DFT results

| formula | space group | theory | result | experiment |
|---|---|---|---|---|
| GaP | R-3m, #166 | GGA-PBEsol | shear modulus (Hill average) 52.82 GPa; Young's modulus (Hill average) 129.4 GPa; energy relative to the zinc blende structure 128.4 meV/atom; Poisson's ratio (Hill average) 0.225; Vickers hardness (empirical estimate) 7.977 GPa | GaP (F-43m): shear modulus = 55.3 GPa (isotropic average of measured elastic constants), Young's modulus = 139 GPa (polycrystal, 298 K), Poisson's ratio = 0.31 (single crystal), Knoop hardness = 9.5 GPa |
| Ga3Sb2P5 | R3m, #160 | PET-OMAD-S (machine-learned potential) | shear modulus (Hill average) 35.86 GPa; Young's modulus (Hill average) 91.01 GPa; Poisson's ratio (Hill average) 0.269; longitudinal speed of sound in a polycrystal 4.908 km/s; transverse speed of sound in a polycrystal 2.759 km/s; elastic Debye temperature 329.1 K | - |